{"compound": "titanium tungsten oxide (TiWO5)", "space_group": "I4mm", "method": "DFT-PBEsol", "remark": "doubtful", "electron effective mass [m0]": 0.37}
{"compound": "CdMgSe2", "space_group": "P3m1", "method": "r2SCAN+SOC", "remark": "doubtful: it includes the strain energy of another functional's geometry", "E_f [eV atom⁻¹]": -1.11}
{"compound": "SmFe2BSi", "space_group": "Cmcm", "method": "DFT-PBE", "V/N [Å³/atom]": 14.2}
{"compound": "TiTaAl2", "space_group": "C2/m", "system": "+0.75% uniaxial strain along [010]", "method": "DFT (r2SCAN)", "V/N [Å³/atom]": 16.3}
{"compound": "Ga2SeS", "space_group": "Pmn21", "method": "HSE06@PBE", "computed bandgap [eV]": 2.10}
{"compound": "zirconium tantalum silicide (ZrTaSi2)", "space_group": "Pmc21", "method": "DFT-PBEsol", "V/N [Å³/atom]": 16.1}
{"compound": "Tl6SiGeF14", "space_group": "Cmmm", "system": "+2.4% equibiaxial strain in (100)", "method": "DFT-PBEsol", "remark": "doubtful", "directionally averaged hole effective mass (harmonic mean) [m0]": 1.123}
{"compound": "AlIn3Sb2As2", "space_group": "Cmm2", "system": "pressurized to 3 GPa", "method": "DFT-PBEsol", "a-axis lattice constant [Å]": 8.593, "unit cell dimension b [Å]": 8.646, "lattice parameter c [Å]": 6.099, "theoretical density [g/cm^3]": 5.606, "mean nearest-neighbour distance [Å]": 2.559, "mean bond length between the As site and its 4 nearest neighbours [Å]": 2.580}
{"compound": "SrSbP", "space_group": "P4/nmm", "method": "DFT-PBEsol", "V/N [Å³/atom]": 28.1}
{"compound": "indium tin telluride (InSnTe2)", "space_group": "P4/mmm", "method": "vdW-DF-cx", "mean density of states in a window of roughly ±0.2 eV centred on EF [states/eV per atom]": 0.418, "mean Fermi speed [10⁵ m/s]": 5.941}
{"compound": "Mg", "space_group": "Im-3m", "method": "AM05", "V/N [Å³/atom]": 22.4, "observed": "Mg (P63/mmc): volume = 23.24 Å³/atom (diffraction)"}
{"compound": "MnRhCd2", "space_group": "Fm-3m", "method": "DFT-PBEsol", "mean density of states in a window of roughly ±0.2 eV centred on EF [states/eV per atom]": 0.658, "mean Fermi speed [10⁵ m/s]": 4.604, "DOS spin polarization near EF [%]": -27.54, "largest on-site spin moment [μB]": 3.804}
{"compound": "FeNbO2Se2", "space_group": "Cmmm", "method": "DFT-PBEsol", "remark": "not the ground state", "E_f [eV atom⁻¹]": -1.17}
{"compound": "potassium lanthanum oxide (KLaO2)", "space_group": "R-3m", "system": "+1.2% equibiaxial strain in (10-10)", "method": "DFT (LDA)", "lowest zone-center optical phonon frequency (negative if imaginary) [cm-1]": 87.09}
{"compound": "LiBiV4O12", "space_group": "P-1", "system": "at 2.5 GPa", "method": "PBE0", "computed Eg^dir [eV]": 3.266}
{"compound": "scandium titanium oxide (Sc2Ti2O7)", "space_group": "C2/m", "system": "-0.75% equibiaxial strain in (010)", "method": "DFT (r2SCAN)", "strain energy [meV per atom]": 1.130, "avg. in-plane stress (+ = tension) [GPa]": -1.665}
{"compound": "hafnium zirconium titanium sulfide (HfZr2TiS8)", "space_group": "P-4m2", "method": "MACE-MPA-0 (machine-learned potential)", "V/N [Å³/atom]": 20.1}
{"compound": "WMoSe3Te", "space_group": "P3m1", "system": "-1.6% uniaxial strain parallel to [0001]", "method": "hybrid DFT (HSE06)", "computed bandgap [eV]": 0.99}
{"compound": "potassium scandium tantalum chloride (K4ScTaCl12)", "space_group": "R-3m", "method": "DFT-PBE", "remark": "doubtful", "electron effective mass [m0]": 2.26}
{"compound": "sodium bismuth oxide (NaBiO3)", "space_group": "R3c", "system": "space group Cc before optimization", "method": "LAK", "computed Eg^dir [eV]": 0.816}
{"compound": "post-perovskite MgGeO3", "space_group": "Cmcm", "method": "DFT-PBE", "computed Eg^dir [eV]": 2.689, "observed": "MgGeO3 (Pbca): optical gap = 5.68 eV (polycrystal, 295 K, diffuse reflectance)"}
{"compound": "cadmium zinc fluoride (Cd2ZnF6)", "space_group": "Immm", "system": "pressurized to 6 GPa", "method": "DFT (LDA)", "electron effective mass [m0]": 0.37}
{"compound": "strontium titanium oxide (SrTiO3)", "space_group": "P4mm", "system": "+0.8% equibiaxial strain in (001)", "method": "DFT-PBEsol", "electron effective mass [m0]": 0.56, "observed": "SrTiO3 (Pm-3m): electron mass = 1.5 mₑ (a cyclotron mass, at a low temperature, by quantum oscillations, on electron-doped single crystals)"}
{"compound": "SrMgCuBi2", "space_group": "P3m1", "method": "DFT-PBE", "E_f [eV atom⁻¹]": -0.28}